DFT results

* Mn$_6$AlSi (space group P4/mmm): r²SCAN mean atomic volume 12.7 Å3/atom
* Ca$_{12}$V$_7$WO$_{32}$ (space group P1): r²SCAN mean atomic volume 12.8 Å3/atom
* Pt$_3$In$_7$ (space group Im$\bar{3}$m), (111) surface: RPBE ΔE_H (RPBE) 0.06 eV, *CH$_3$ adsorption energy ΔE from RPBE 1.19 eV, RPBE adsorption energy of H relative to that of CH$_3$ -1.13 eV
* CaMgF$_4$ (space group C2/c): r²SCAN ρ$_{calc}$ 3.18 g/cm³, formation energy ΔE$_{cp}$ relative to the most competing phases 36 meV/atom, E$_{coh}$ 5.22 eV atom⁻¹
* TaON (space group C2/m): HSE calculated band gap 3.40 eV; vs measured: optical gap = 2.15 eV (roughly, at an unstated temperature)
* Ta$_2$Se (space group C2/m): r²SCAN formation energy -0.48 eV atom⁻¹
* BiInSe3 (space group Pnma): r2SCAN+rVV10 ρ$_{calc}$ 6.81 g/cm³, formation energy ΔE$_{cp}$ relative to the most competing phases -3 meV/atom, E$_{coh}$ 3.22 eV atom⁻¹
* LaCoB (space group P4/nmm): r²SCAN magnetic moment 0.13 μB per atom